formula, symmetry, system, theory, remark, result, measured
tetragonal Sr2CdPd4Sb3, "P-4m2, #115", -, revTPSS, doubtful, "near-Fermi-level density of states (DOS, window half-width ≈ 0.2 eV) 0.418 states/eV per atom", -
hexagonal Au2Pb3, "P63/mmc, #194", -, AM05, -, "near-Fermi-level density of states (DOS, window half-width ≈ 0.2 eV) 0.494 states/eV per atom", -
ZrNb2Ti3Ge2Si, Amm2, -, optB86b-vdW, -, "near-Fermi-level density of states (DOS, window half-width ≈ 0.2 eV) 0.370 states/eV per atom", -
CaZn3In, I4mm, -1% biaxial strain in the (100) plane, r²SCAN, -, "near-Fermi-level density of states (DOS, window half-width ≈ 0.2 eV) 0.393 states/eV per atom; strain energy 1.198 meV/atom; average of the two in-plane principal stresses (tension taken as positive) -0.817 GPa", -
cubic Ba4Pd, "Pm-3m, #221", -, DFT-LDA, -, "near-Fermi-level density of states (DOS, window half-width ≈ 0.2 eV) 0.858 states/eV per atom; G_VRH 8.11 GPa; VRH Young's modulus 21.45 GPa; C11 33.04 GPa; C12 13.73 GPa; C44 7.22 GPa", -
cubic V3GaC, "Pm-3m, #221", at the lattice parameters of Ti3GaC, LDA (VWN), -, "near-Fermi-level density of states (DOS, window half-width ≈ 0.2 eV) 1.557 states/eV per atom; spin polarization ratio near the Fermi energy 2.84 %; largest atomic spin magnetic moment 0.294 μB", -
monoclinic Hf2MoSe6, "C2/m, #12", -, rev-vdW-DF2, -, "near-Fermi-level density of states (DOS, window half-width ≈ 0.2 eV) 0.556 states/eV per atom; spin polarization ratio near the Fermi energy 9.17 %; largest atomic spin magnetic moment 0.632 μB", -
AuAg4CuSn4, Pm, +1% biaxial strain in the (001) plane, GGA-PBEsol, doubtful, "near-Fermi-level density of states (DOS, window half-width ≈ 0.2 eV) 0.319 states/eV per atom", -
tetragonal V7Mo, "P4/mmm, #123", -, MS0, -, "near-Fermi-level density of states (DOS, window half-width ≈ 0.2 eV) 1.567 states/eV per atom", -
HfAu4, I4/m, on the lattice of TiAu4, WC, -, "near-Fermi-level density of states (DOS, window half-width ≈ 0.2 eV) 0.260 states/eV per atom", -
cubic CaCu4In, "F-43m, #216", at 4 GPa, HSE, -, "near-Fermi-level density of states (DOS, window half-width ≈ 0.2 eV) 0.324 states/eV per atom", -
tetragonal Mn2Zr2CGe2, "I4/mmm, #139", -, HSEsol, -, "near-Fermi-level density of states (DOS, window half-width ≈ 0.2 eV) 0.295 states/eV per atom; spin polarization ratio near the Fermi energy 2.19 %; largest atomic spin magnetic moment 3.013 μB", -
trigonal Sb2Ga2SSe5, "P-3m1, #164", +1% [11-20] uniaxial strain, HSE06+D3(BJ), -, "near-Fermi-level density of states (DOS, window half-width ≈ 0.2 eV) 0.098 states/eV per atom", -
cubic ordered Zr0.5Ti0.5Ir3, "Fm-3m, #225", -, TM, -, "near-Fermi-level density of states (DOS, window half-width ≈ 0.2 eV) 0.717 states/eV per atom", -
monoclinic ZrTiGeSi3, "C2, #5", +3.6% [001] uniaxial strain, GGA-PBEsol, -, "near-Fermi-level density of states (DOS, window half-width ≈ 0.2 eV) 0.373 states/eV per atom; strain energy 16.36 meV/atom; uniaxial normal stress (compression negative) 9.492 GPa", -
monoclinic Pt3Ni4Sn, "C2/m, #12", -, HSE12s, -, "near-Fermi-level density of states (DOS, window half-width ≈ 0.2 eV) 0.574 states/eV per atom", -
tetragonal CoNi, "P4/nmm, #129", -, HSE, -, "near-Fermi-level density of states (DOS, window half-width ≈ 0.2 eV) 0.451 states/eV per atom; spin polarization ratio near the Fermi energy -59.34 %; largest atomic spin magnetic moment 2.078 μB", "CoNi (alloy, Fm-3m): ordered moment = 1.8 μB (for Co, neutron diffuse scattering)"
Zr2FeIn, P4/mmm, -, GGA-PBEsol, -, "near-Fermi-level density of states (DOS, window half-width ≈ 0.2 eV) 0.769 states/eV per atom; ⟨v_F⟩ 3.022 10⁵ m/s; spin polarization ratio near the Fermi energy 25.47 %; largest atomic spin magnetic moment 1.089 μB", -
hexagonal WP, "P63/mmc, #194", -, GGA-PBEsol, -, "near-Fermi-level density of states (DOS, window half-width ≈ 0.2 eV) 0.936 states/eV per atom; ⟨v_F⟩ 4.164 10⁵ m/s; E − E(Pnma) 734.1 meV/atom", -
trigonal CoAu4Cu5, "P3m1, #156", -, r²SCAN, -, "near-Fermi-level density of states (DOS, window half-width ≈ 0.2 eV) 0.406 states/eV per atom; spin polarization ratio near the Fermi energy -29.80 %; largest atomic spin magnetic moment 2.040 μB", -
V2GaC, P63/mmc, "+2.4% biaxial strain in the (10-10) plane, other dimensions held", GGA-PBEsol, -, "near-Fermi-level density of states (DOS, window half-width ≈ 0.2 eV) 0.593 states/eV per atom; strain energy 18.35 meV/atom; average of the two in-plane principal stresses (tension taken as positive) 9.978 GPa", -
tetragonal Ba2BiVN4, "P4mm, #99", -, WC, -, "near-Fermi-level density of states (DOS, window half-width ≈ 0.2 eV) 0.163 states/eV per atom", -
trigonal In3Ag2Co2Sb3, "P3m1, #156", "under uniaxial strain of -3.6% in the [1-100] direction, other dimensions fixed", r²SCAN, -, "near-Fermi-level density of states (DOS, window half-width ≈ 0.2 eV) 0.477 states/eV per atom; strain energy 10.10 meV/atom; uniaxial normal stress (compression negative) -4.461 GPa", -
RhSbS, Pmn21, -, BEEF-vdW, -, "near-Fermi-level density of states (DOS, window half-width ≈ 0.2 eV) 0.053 states/eV per atom; G_VRH 58.05 GPa; VRH Young's modulus 147.5 GPa; Poisson's ratio (Hill) 0.271; polycrystalline P-wave velocity 5.084 km s⁻¹; transverse acoustic velocity v_T in polycrystalline form 2.852 km s⁻¹", -